{"formula": "NbTiC2", "sg": "No. 123", "xc": "GGA-PBEsol", "θD^el [K]": 872.3}
{"formula": "ZnSnO3", "sg": "R3c", "case": "-3.6% biaxial strain in the (0001) plane", "xc": "GGA-PBE", "unit cell dimension a [angstrom]": 5.157, "lattice parameter c [angstrom]": 14.72, "calculated density [g/cm3]": 6.821, "mean nearest-neighbour distance [angstrom]": 2.003, "minimum first-shell coordination distance d_min of O [angstrom]": 1.993, "maximum distance from O to its first-shell neighbors [angstrom]": 2.295, "measured": "unstrained ZnSnO3 (R3c): a = 5.262, c = 14.003 Å (powder)"}
{"formula": "GaBiO3", "sg": "No. 12", "case": "uniaxially strained by -0.8% along [001]", "xc": "GGA-PBE", "V/N [Å³/atom]": 13.8}
{"formula": "tetragonal perovskite VPbO3", "xc": "r2SCAN meta-GGA", "V/N [Å³/atom]": 13.7, "measured": "volume = 13.53 Å³/atom (300 K, diffraction)"}
{"formula": "AlGa2InAs4", "sg": "No. 8", "case": "cell parameters taken from InGa2AlP4", "xc": "WC", "calculated bandgap [eV]": 0.78}
{"formula": "V2Se5", "sg": "I4/mmm", "case": "at 3 GPa", "xc": "GGA-PBEsol", "density of states within about 0.2 eV of the Fermi energy [states/eV per atom]": 0.698}
{"formula": "SnSiO4", "sg": "No. 5", "xc": "MACE-MPA-0 (machine-learned potential)", "heat of formation [eV per atom]": -2.21}
{"formula": "aluminum phosphate tridymite", "sg": "No. 186", "xc": "GGA-PBE", "me* [m₀]": 0.60}
{"formula": "Si5Ge2Sn3", "sg": "No. 8", "case": "(001) in-plane biaxial strain of +2%", "xc": "DFT-LDA", "V/N [Å³/atom]": 24.0}
{"formula": "Pb2HfSnO6", "sg": "Pmm2", "xc": "GGA-PBE", "calculated density [g/cm3]": 9.321, "mean nearest-neighbour distance [angstrom]": 2.153, "unit cell dimension a [angstrom]": 4.148, "b-axis length [angstrom]": 8.244, "lattice parameter c [angstrom]": 4.207, "mean distance between the hafnium site and the 5 closest atoms [angstrom]": 2.068}
{"formula": "GaAlB2N4", "sg": "P3m1", "xc": "PET-OMat-S (machine-learned potential)", "V/N [Å³/atom]": 8.5}
{"formula": "Al4Se3S", "sg": "No. 156", "case": "ε_biax = +3% in the (0001) plane, all other strains zero", "xc": "PBE+D3(BJ)", "harmonic mean of the directional hole effective masses [m₀]": 0.481, "E_strained − E_unstrained [meV/atom]": 15.18, "mean in-plane stress (negative in compression) [GPa]": 3.281}
{"formula": "niobium pentoxide (Nb2O5)", "sg": "No. 139", "xc": "SevenNet-l3i5 (machine-learned potential)", "heat of formation [eV per atom]": -2.43, "measured": "Nb2O5 (phase not stated): formation enthalpy = -2.8181 eV/atom"}
{"formula": "Ga3PAs2", "sg": "No. 186", "xc": "GFN1-xTB (tight binding)", "V/N [Å³/atom]": 23.5}
{"formula": "4H diamond (carbon)", "sg": "No. 194", "case": "uniaxial strain ∥ [0001]: +1.6%, transverse dimensions constant", "xc": "GW (G₀W₀@PBEsol)", "calculated bandgap [eV]": 5.89, "measured": "unstrained C (diamond, Fd-3m): band gap = 5.33 eV (298 K)"}
{"formula": "PtNi3", "sg": "Cmmm", "xc": "GGA-PBEsol", "V/N [Å³/atom]": 11.7}
{"formula": "marcasite-type RuAs2", "sg": "Pnnm", "case": "+1.5% uniaxial strain along [010], other dimensions held", "xc": "WC", "remark": "without LO-TO splitting", "highest phonon wavenumber at q = 0 (without LO–TO splitting) [1/cm]": 292}
{"formula": "LiNbO3-type lithium tantalate", "case": "uniaxially strained by +0.5% along [11-20]", "xc": "PBE0@PBE", "calculated bandgap [eV]": 6.30, "measured": "unstrained LiTaO3 (R3c): band gap = 4.7 eV"}
{"formula": "Hg5STe4", "sg": "No. 160", "xc": "Stillinger-Weber (force field)", "elastic tensor component C44 [GPa]": 13.98, "Hill-averaged Poisson ratio": 0.349, "longitudinal sound velocity vl (polycrystalline) [km/s]": 2.886, "polycrystalline transverse sound velocity [km/s]": 1.391, "θD^el [K]": 147.0}
{"formula": "PbInSi", "sg": "No. 194", "case": "cell parameters taken from LiPbSi", "xc": "GGA-PBE", "density of states within about 0.2 eV of the Fermi energy [states/eV per atom]": 0.474}
{"formula": "TaWS4", "case": "sheet, -1.5% biaxial strain in its plane", "xc": "GGA-PBE", "workfunction [eV]": 5.79}
{"formula": "rock salt silver chloride", "case": "uniaxially strained by +1.5% along [110]", "xc": "PBEsol+D3", "V/N [Å³/atom]": 19.6, "measured": "unstrained AgCl (Fm-3m): volume = 21.33 Å³/atom (diffraction)"}
{"formula": "Al2RbKGe2O8", "sg": "No. 143", "xc": "HSE06 hybrid DFT", "calculated min. direct gap [eV]": 5.476}
{"formula": "Rb2GdAgCl6", "sg": "Fm-3m", "xc": "PBE+U", "largest on-site spin moment [μ_B]": 6.850}